Simulation summary

ordered Ta0.5Nb0.5WS2Se2 (space group Pm, no. 6) (superlattice with a 1 + 1 repeat) was studied in r²SCAN+D3(BJ), where its mean atomic volume equals 20.0 Å³ per atom.
Within LDA, rutile stannic oxide is found to have a mean atomic volume of 11.7 Å³ per atom. Experimentally, it has a volume of 11.92 Å³/atom (diffraction).
ordered W0.5Mo0.5Se0.5S0.5Te (space group P3m1, no. 156) (superlattice with a 2 + 2 repeat) was studied in PBE+D3(BJ), where its mean atomic volume equals 21.1 Å³ per atom.
Within PET-OMat-S (machine-learned potential), Al1 As3 Ga1 In1 (space group Pm, no. 6) (superlattice with a 1 + 1 repeat) is found to have a mean atomic volume of 25.6 Å³ per atom.
Within r²SCAN, HfVO4 (space group P-421m) (2 + 2 superlattice) is found to have a mean atomic volume of 11.1 Å³ per atom.
Within PBE, Ni4PtGeSi2 (space group Pmm2) (1 + 1 superlattice) is found to have a mean atomic volume of 12.5 Å³ per atom.
O1 Zr3 (space group P6322, no. 182) was studied in PBEsol, where its mean atomic volume equals 17.4 Å³ per atom. When O1 Zr3 (R-3c) is measured, the volume is 17.83 Å³/atom (diffraction).
Within SevenNet-0 (machine-learned potential), ordered Mo0.5W0.5O3 (space group P21/m, no. 11) (superlattice with a 2 + 2 repeat) is found to have a mean atomic volume of 14.5 Å³ per atom.
ordered Ta0.5Nb0.5WCN (space group Pm, no. 6) (superlattice with a 2 + 2 repeat) was studied in PET-OMAD-S (machine-learned potential), where its mean atomic volume equals 10.5 Å³ per atom.
rutile titania (space group P42/mnm, no. 136) was studied in PBEsol+U, where its mean atomic volume equals 10.5 Å³ per atom. As measured, it has a volume of 10.41 Å³/atom (diffraction).
Within PBEsol, Ga2AlInAs2Sb2 (space group Pm) (1 + 1 superlattice) is found to have a mean atomic volume of 26.9 Å³ per atom.
Within r²SCAN, CuAu-ordered Al0.5Ga0.5N (superlattice with a 1 + 1 repeat) is found to have a mean atomic volume of 10.9 Å³ per atom.
CdZnSeTe (space group R3m) was studied in PET-MAD-S 1.6 (machine-learned potential), where its mean atomic volume equals 28.7 Å³ per atom.
Within MACE-MPA-0 (machine-learned potential), B2 Fe1 Ni1 (space group P21/m, no. 11) (superlattice with a 2 + 2 repeat) is found to have a mean atomic volume of 7.9 Å³ per atom.
Within vdW-DF, palladium (Pd) is found to have a mean atomic volume of 16.3 Å³ per atom. Experiment gives it a volume of 14.71 Å³/atom (diffraction).
S1 Se1 Sn1 (space group C2/m, no. 12) was studied in PBE+D3(BJ), where its mean atomic volume equals 24.1 Å³ per atom.